Calculated properties

spinel Cu2GeO4 [I41/amd, No. 141] was studied in GGA-PBEsol, where its total magnetic moment per atom equals 0.00 Bohr magnetons per atom. AlB2-type MgB2 [P6/mmm] was studied in GGA-PBE, where its shear modulus equals 118 GPa and its Young's modulus E equals 280 GPa. Experimentally, MgB2 (P6/mmm) has a shear modulus of 115.3 GPa (ceramic, resonant ultrasound spectroscopy) and a Young's modulus of 272.5 GPa (ceramic, resonant ultrasound spectroscopy). Within r2SCAN+U, Mn2Sr2O5 [Pbam, No. 55] is found to have a formation energy per atom of -2.61 eV per atom. Within HSE, RuPr2NaO6 [P21/c, No. 14] (remark: 4f levels left out) is found to have a theoretical direct gap E_g^dir of 2.86 eV. Within G0W0@r2SCAN, ZnBe3O4 [Pmn21] is found to have a lowest direct r2SCAN+G0W0 bandgap of 7.60 eV and an energy difference between the lowest direct and fundamental quasiparticle gaps (G₀W₀, r²SCAN starting point) of 0.00 eV. Mn6FeAlSi2 [I4/m] (transition: Curie) was studied in r²SCAN, where its magnetic energy difference E_disordered − E_ordered equals 156 meV per spin, its retention of local moment size upon spin disordering equals 106 % and its pressure change ΔP induced by magnetic disorder equals 3.8 GPa. Within optB86b-vdW, AuIBr [P-1, No. 2] is found to have a formation energy per atom of -0.02 eV per atom. Within GGA-PBE, ScGe [Pm-3m] is found to have a volume of 19.5 Å3/atom. VZrTe [P4/nmm, No. 129] was studied in r2SCAN+rVV10, where its total magnetic moment per atom equals 0.00 Bohr magnetons per atom. Within HSE, Cs2Se [P4/mmm, No. 123] is found to have a theoretical direct gap E_g^dir of 1.51 eV. PtMg2Si [Fm-3m, No. 225] was studied in r²SCAN, where its mass density equals 6.94 g cm⁻³, its E_coh per atom equals 3.79 eV per atom and its density of states at the Fermi level equals 0.30 per eV per atom. monoclinic MnLi2O3 was studied in r²SCAN, where its formation energy per atom equals -2.25 eV per atom. In the lab, MnLi2O3 (C2/m) shows a formation enthalpy of -1230 kJ/mol, or -2.13 eV/atom (powder, quoted experimental value). Within HSE, BiCaTlF6 [P-6, No. 174] is found to have a formation energy per atom of -2.81 eV per atom. BiAuLi2 [F-43m, No. 216] was studied in PBEsol, from the elastic constants, where its longitudinal elastic wave velocity of the polycrystalline aggregate equals 2.86 km s⁻¹, its S-wave velocity V_S of the polycrystalline aggregate equals 1.28 km s⁻¹ and its Debye temperature (T_D) derived from the elastic tensor equals 151 K. hexagonal Co2Ge [P63/mmc, No. 194] was studied in r²SCAN, where its max. atomic moment equals 1.57 μB, its μ_0M equals 0.00 T, its Fermi-level spin polarization magnitude equals 0.0 % and its energetic preference for ferromagnetism over the lowest-lying alternative ordering equals -40 meV per magnetic atom. Within r²SCAN, K3Cl7 [C2/m, No. 12] is found to have a total magnetic moment per atom of 0.00 Bohr magnetons per atom. Ti2MoIn [Fm-3m] was studied in r²SCAN, where its mass density equals 7.43 g cm⁻³, its energy relative to competing phases equals -2 meV atom⁻¹, its E_coh per atom equals 4.55 eV per atom and its density of states at the Fermi level equals 0.70 per eV per atom. Within HSE, RbLa(O2)2 [I-42d] is found to have a volume of 18.5 Å3/atom. Within r2SCAN+rVV10, ordered Fr3TeBr0.5Cl0.5 [P4mm, No. 99] is found to have a mass density of 5.44 g cm⁻³ and an energy relative to competing phases of 37 meV atom⁻¹. Ba2YbTaO6 [Fm-3m] was studied in GGA-PBE, where its total magnetic moment per atom equals 0.10 Bohr magnetons per atom. TcPbO3 [Imma, No. 74] was studied in r²SCAN, where its formation energy per atom equals -1.50 eV per atom. MnNaO2 [Cmcm, No. 63] was studied in r2SCAN+U, where its bulk modulus B_0 equals 103 GPa. Within PET-OMat, harmonic (on a structure that the potential relaxed and DFT didn't), Ni2TiS3 [P-3m1] is found to have a lowest Γ-point optical phonon frequency from a machine-learned potential (negative if imaginary) of 77 cm-1, a highest zone-centre mode wavenumber from an ML force field neglecting LO/TO splitting of 392 cm-1, a lowest cell-doubling zone-boundary phonon frequency (MLIP, imaginary modes shown as negative) of 50 cm-1, an imaginary soft-mode frequency from an ML potential (most negative value, 0 if none) of 0 cm-1, a highest phonon wavenumber calculated with a machine-learning force field of 418 cm-1 and an average phonon frequency from a machine-learning interatomic potential of 221 cm-1. Pt2CuLaSe4 [P42/mmc, No. 131] was studied in r2SCAN+rVV10, where its mass density equals 8.68 g cm⁻³, its E_coh per atom equals 4.79 eV per atom and its density of states at the Fermi level equals 0.244 per eV per atom. Be3CuTi2 [R-3m, No. 166] was studied in GGA-PBE, where its max. atomic moment equals 0.77 μB, its μ_0M equals 0.36 T, its Fermi-level spin polarization magnitude equals 16 % and its energetic preference for ferromagnetism over the lowest-lying alternative ordering equals 35 meV per magnetic atom. Measurements on TiBe1.5Cu0.5 (alloy, Fd-3m) find a saturation moment per atom of 0.08 μB (from spontaneous magnetization). Within r2SCAN+U+rVV10, Mo2K3Cl12 [P2, No. 3] is found to have a volume of 27.1 Å3/atom. Within r²SCAN, RuFeBa2O6 [R-3m, No. 166] is found to have a max. atomic moment of 3.82 μB and a μ_0M of 0.00 T. BeSO4 [Cc, No. 9] was studied in r²SCAN, where its r2SCAN-calculated ε_inf equals 2.26. VZn [Pm-3m] was studied in GGA-PBE, where its volume equals 14.1 Å3/atom. Within r2SCAN+U+rVV10, Mn4NCl5 [C222] is found to have a total magnetic moment per atom of 0.00 Bohr magnetons per atom. NaHPO3F [Cc, No. 9] was studied in r2SCAN+rVV10, where its theoretical direct gap E_g^dir equals 6.10 eV. PtK2P2 [Cmcm, No. 63] was studied in r²SCAN, where its mass density equals 4.37 g cm⁻³, its E_coh per atom equals 3.22 eV per atom and its density of states at the Fermi level equals 0.66 per eV per atom.